{"compound": "rutile-type nickel fluoride", "system": "point defect Cl_F, on 1 of 16 sublattice sites", "method": "DFT-PBEsol", "theoretical maximum bandgap in the neighbourhood of the Fermi energy [eV]": 0.938, "theoretical energy separation between the highest filled and lowest empty states [eV]": 0.938, "lab value": "undoped NiF2 (P42/mnm): band gap = 9.0 eV"}
{"compound": "gallium selenide", "space_group": "P-6m2", "system": "point defect Bi_Ga (site 1 of 2), on 1 of 16 sublattice sites", "method": "DFT (r2SCAN)", "remark": "doubtful: it includes the strain energy of another functional's geometry", "substitution energy E_sub [eV]": 2.45}
{"compound": "wolframite-type nickel molybdate", "space_group": "P2/c", "method": "hybrid DFT (HSE06)", "remark": "not the ground state", "theoretical maximum bandgap in the neighbourhood of the Fermi energy [eV]": 3.106, "theoretical energy separation between the highest filled and lowest empty states [eV]": 3.106, "maximum atom-resolved spin moment [μ_B]": 1.746, "lab value": "band gap = 1.7 eV (polycrystal, 295 K, optical reflectance edge); NiMoO4 (C2/m): ordered moment = 1.45 μB (for Ni, 1.5 K, neutron powder diffraction)"}
{"compound": "K2TiBr4I2(001) surface", "space_group": "C2/m", "system": "18.7 Å thick film", "method": "hybrid DFT (HSE06)", "EA [eV]": 4.26}
{"compound": "LaUAs2(110) surface", "space_group": "P4/mmm", "system": "11.8 Å thick film", "method": "MGGAC", "magnetic moment per atom [Bohr magnetons per atom]": 0.72}
{"compound": "Heusler ZrNi2In(110) surface", "system": "6.6 Å thick film", "method": "DFT (r2SCAN)", "work function [eV]": 3.95}
{"compound": "TiCu2Al(10-10) surface", "space_group": "P6_3/mmc", "system": "7.1 Å thick film", "method": "PET-OMAD-S (machine-learned potential)", "surface energy [J m-2]": 2.33}
{"compound": "kullerudite (nickel diselenide)", "system": "(100)-oriented surface, 4.8 Å thick film", "method": "DFT (LDA)", "remark": "doubtful: it includes the strain energy of another functional's geometry", "surface energy [J m-2]": 1.05}
{"compound": "HfMnIrRh", "space_group": "F-43m", "method": "HISS", "magnetic moment per atom [Bohr magnetons per atom]": 1.25}
{"compound": "two-layer pseudowollastonite (calcium metasilicate)", "space_group": "C2/c", "system": "point defect B_Si (site 1 of 2), on 1 of 6 sublattice sites", "method": "evGW0@r2SCAN", "remark": "doubtful", "theoretical maximum bandgap in the neighbourhood of the Fermi energy [eV]": 4.298}
{"compound": "Cr2B", "space_group": "I4/mcm", "system": "(100) surface, 10.2 Å film", "method": "DFT-PBEsol", "work function [eV]": 3.94, "lab value": "Cr2B (Fddd): work function = 2.46 eV (extrapolated to 0 K from linear high-temperature dependence)"}
{"compound": "Pb6S3Se2Te", "space_group": "P-3m1", "system": "neutral point defect V_Se, 36-site supercell, all Δμ = 0 relative to the elemental phases", "method": "r2SCAN+rVV10", "ΔEf [eV]": 2.53}
{"compound": "MgCu2Se2", "space_group": "R-3m", "system": "(11-20) surface, 11.7 Å film", "method": "HSEsol", "EA [eV]": 4.02}
{"compound": "Ag2In2TeSe3", "space_group": "C2", "method": "DFT-PBEsol", "bulk modulus B [GPa]": 51}
{"compound": "KZnP(11-20) surface", "space_group": "P6_3/mmc", "system": "4.0 Å thick film", "method": "hybrid DFT (HSE06)", "VBM depth below vacuum [eV]": 3.20}
{"compound": "Sc4GaC2Sb(11-20) surface", "space_group": "P-6m2", "system": "5.0 Å thick film", "method": "hybrid DFT (HSE06)", "density of states N(E) averaged over approximately EF ± 0.2 eV [states/eV per atom]": 0.226}